First-principles data

compound, symmetry, case, theory, remark, result, lab value
Pt2PdB, "Imma, No. 74", -, r²SCAN+SOC, -, electronic density of states near the Fermi level (within about 0.4 eV) 0.502 states/eV per atom, -
VW3, P4/mmm, -, MS2, -, volume 14.9 Å³ per atom, -
Ba2BiNbO6, R-3, "+2% biaxial strain in the (0001) plane, other dimensions held", HSE06+BSE, -, refractive index at 589 nm including excitonic effects 2.580, -
Zn5SSe4, I-4, -, SCAN+rVV10, doubtful: it includes the strain energy of another functional's geometry, E_form -0.80 eV per atom, -
PdPt3Al8, Pm-3m, -, r2SCAN, -, volume 17.1 Å³ per atom, -
Zr6RuAlC4, "P-6m2, No. 187", -, rev-vdW-DF2, -, electronic density of states near the Fermi level (within about 0.4 eV) 0.376 states/eV per atom, -
Ba2AuCu, R3m, -1.2% uniaxial strain along [1-100], r²SCAN+SOC, -, electronic density of states near the Fermi level (within about 0.2 eV) 0.667 states/eV per atom; avg. Fermi velocity v_F 3.379 10⁵ m/s, -
Sn2GeSSe5, P3m1, -, HSE06+D3(BJ), -, E_form -0.35 eV per atom, -
Al3InPAsSb2, "Amm2, No. 38", -, PET-OMAD-S (machine-learned potential), -, arithmetic mean of the Voigt and Reuss shear moduli 28.95 GPa; polycrystalline Young's modulus (Hill) 74.41 GPa; Poisson's ratio (Hill) 0.285; empirical Vickers hardness estimate 4.371 GPa; longitudinal wave velocity of the polycrystalline aggregate 4.741 km s⁻¹; transverse acoustic velocity v_T in polycrystalline form 2.599 km s⁻¹, -
SiH3Br, Pmn21, -, HSE06+D3, -, volume 19.7 Å³ per atom, -
WMoPtAl, "F-43m, No. 216", -, HSE06, -, volume 15.1 Å³ per atom, -
ZnAl2SeS3, "Cm, No. 8", -, r2SCAN, without LO-TO splitting, ω_max(Γ) 466 cm⁻¹, -
RbLiZnF6, "P312, No. 149", +1.5% uniaxial strain along [0001], PET-OMAD-S (machine-learned potential), -, softest optical mode frequency at q = 0 (negative if unstable) 63.87 cm⁻¹, -
Ru3Ga, "Fm-3m, No. 225", -, SevenNet-l3i5 (machine-learned potential), -, E_form 0.07 eV per atom, -
B2NP, "I-42d, No. 122", -, vdW-DF-cx, -, harmonic mean of the directional hole effective masses 0.972 m_0, -
Hf3Ir2Cu, "P4/mmm, No. 123", -, r2SCAN, -, softest optical mode frequency at q = 0 (negative if unstable) 65.67 cm⁻¹, -
Si2GeSn, "Cm, No. 8", -1.5% uniaxial strain along [010], PBEsol, -, energy difference ΔE with respect to the unstrained lattice 1.808 meV per atom; uniaxial stress (tension positive) -1.594 GPa, -
RuCoNiAl3, "P4mm, No. 99", +1% biaxial strain in the (001) plane, LDA, -, electronic density of states near the Fermi level (within about 0.2 eV) 0.405 states/eV per atom; energy difference ΔE with respect to the unstrained lattice 2.622 meV per atom; average of the two in-plane principal stresses (tension taken as positive) 3.502 GPa, -
C, "Fd-3m, No. 227", -, PBEsol, -, static dielectric constant ε_0 5.9, static permittivity = 5.7 (roughly)
Pb6ZnSe7, "I4/mmm, No. 139", -, HSE06, -, volume 28.6 Å³ per atom, -
ZnAlAsS, "R3m, No. 160", -, PBEsol+D3(BJ), -, softest optical mode frequency at q = 0 (negative if unstable) 65.97 cm⁻¹, -
MoSiGe, "P3_212, No. 153", -, rev-vdW-DF2, -, volume 14.6 Å³ per atom, -
K2AuBr4, "P4/mmm, No. 123", -, optB88-vdW, -, volume 33.4 Å³ per atom, -
K2NaAuO, "P4/mmm, No. 123", -, HSE06, -, calculated energy gap 1.81 eV, -